Compound; Symmetry; Functional; Result; lab value
KZnP; No. 194; r2SCAN+rVV10; atomic volume 24 Å^3/atom; volume 24.48 Å³/atom (diffraction)
Ag₃Ir₇S₁₂; No. 12; HSE06 hybrid DFT; net magnetization 0.0 Bohr magnetons per atom; -